- NiW2Se4Cl2 in P-3m1: HSE06 calculated smallest valence-to-conduction band separation at the same k-point 1.65 eV
- KZnAlAs2 in P3m1: r2SCAN+rVV10 calculated band gap 1.02 eV
- LiGaAl3P3Se2 in Cmc21, (010) surface: r²SCAN surface energy σ 0.23 J/m^2
- Sn2O(PO4)2 in Pnma: r²SCAN mean atomic volume 14.2 A^3/atom
- Mo3Bi2 in I4/mmm, (001)-oriented surface: r²SCAN surface energy σ 0.11 J/m^2
- P-AuBr: r²SCAN mass density 7.85 g/cm3, cohesive energy 2.54 eV atom⁻¹ [measured: AuBr (phase not stated): density = 7.9 g/cm³, cohesive energy = 122.3 kcal/mol, or 2.652 eV per atom (298 K)]
- zinc-blende InP in F-43m, wavelength: 670, thickness: 2000, diameter: 20, bias: 3, gap: HSE06, bands: semilocal: HSE06, with r2SCAN's spin-orbit correction calculated photodiode E_g 1.33 eV
- InGaTeO6 in P321: HSE06 calculated band gap 3.64 eV
- ZrMo2N4 in Cc, (010) surface: r²SCAN surface energy σ 2.77 J/m^2
- ordered Mg0.125Cd0.875Te2 in R-3: r2SCAN+rVV10 heat of formation -0.36 eV atom⁻¹
- Tb5YN4 in P-3m1: r²SCAN mean atomic volume 18.6 A^3/atom
- Cu3TaO4 in Cmmm: r²SCAN calculated smallest valence-to-conduction band separation at the same k-point 0.87 eV
- ordered BaHf0.5Ti0.5O3 in P4/mmm, gap: G0W0: the Bethe-Salpeter equation (on r2SCAN's bands, from G0W0's gap) calculated first bright exciton energy (based on the G0W0 gap) 3.49 eV
- NaSrTiReO6 in P4mm: r²SCAN K_0 172 GPa
- CoNiBe2 in P4/mmm: r²SCAN heat of formation -0.35 eV atom⁻¹
- K7Ba5Cu7O12 in Cm: r2SCAN+U heat of formation -1.69 eV atom⁻¹
- BeB2CN4 in Pmn21, (210)-oriented surface: r²SCAN surface energy σ 1.87 J/m^2
- InGa2Al10Sb11As2 in C2: r²SCAN modulus of elasticity in shear 33 GPa, elastic modulus (E) 84 GPa
- FeSn2SbO8 in Immm: r2SCAN+U calculated smallest valence-to-conduction band separation at the same k-point 1.95 eV
- BaPbHfTiS6 in P21/m: r²SCAN net magnetization 0.00 μB per atom
- SrPt2B2C in I4/mmm: r²SCAN mass density 10.52 g/cm3, E_compound − E_competing phases 39 meV atom⁻¹, cohesive energy 6.09 eV atom⁻¹, DOS(E_F) 0.13 per eV per atom
- NaSiB3 in R-3m: r2SCAN+rVV10 modulus of elasticity in shear 74 GPa, elastic modulus (E) 182 GPa
- CsAl3Te5 in P21/c: r2SCAN+rVV10 net magnetization 0.00 μB per atom
- SbO2 in Pbcn: r2SCAN+rVV10 mean atomic volume 13.3 A^3/atom [measured: SbO2 (Pna21): volume = 12.83 Å³/atom (diffraction)]
- MgPd2PtAl2 in Pmc21: r²SCAN mass density 9.16 g/cm3, E_compound − E_competing phases 21 meV atom⁻¹, cohesive energy 4.71 eV atom⁻¹, DOS(E_F) 0.33 per eV per atom
- VTe2 in C2/m: r2SCAN+rVV10 (remark: the magnetic order is undecided) net magnetization 0.44 μB per atom
- NiAs-type PtBi in P63/mmc: r2SCAN+rVV10 modulus of elasticity in shear 33 GPa, elastic modulus (E) 92 GPa
- BaMnO3 in P63cm: r2SCAN+U r2SCAN+U full-QHA orientation-averaged linear expansion coefficient α_L(300 K) 9.2 ppm/°C, absolute ratio of negative- to positive-Grüneisen mode contributions to thermal expansion at 300 K, calculated with r²SCAN+U 5 %
- MnAlSi in I4mm, temperature: 300, grain: 20, mass of: Mn, mass: 186.2: Boltzmann equation in r2SCAN+rVV10, with Mn's mass set to 186.2 average lattice thermal conductivity at 300 K (BTE, r2SCAN) with the atomic mass of one element changed 23.11 W/mK, r2SCAN Boltzmann-transport lattice thermal conductivity κ_l along the best-conducting direction at 300 K after mass substitution on one element 23.72 W/mK, lattice thermal conductivity along the least conductive direction at 300 K (BTE, r2SCAN, one element's atomic mass modified) 21.88 W/mK, ratio of κ_ph along the most conductive direction to that along the least conductive at 300 K with one element assigned a different mass (Boltzmann transport, r²SCAN meta-GGA) 1.08, mean phonon thermal conductivity of the isotopically pure crystal at 300 K from the Boltzmann transport equation in r2SCAN, with the mass of one element altered 23.18 W/mK, r²SCAN BTE mode-averaged phonon linewidth normalized by frequency at 300 K with mass substitution on one element 0.85 %
- Sc2Au3Al5 in Cmc21: r²SCAN heat of formation -0.67 eV atom⁻¹
- AuSiAs in R3m: HSE06+D3 mean atomic volume 21.7 A^3/atom
- rhombohedral BiFeO3: r2SCAN+U, with HSE06's ε∞ largest squared coupling factor of the longitudinal thickness mode 34.3 %, maximum piezoelectric voltage constant g_33 108.9 mV m/N, max. harvester FoM e31,f²/ε 44.7 GPa, max. thickness-shear k² 52.1 %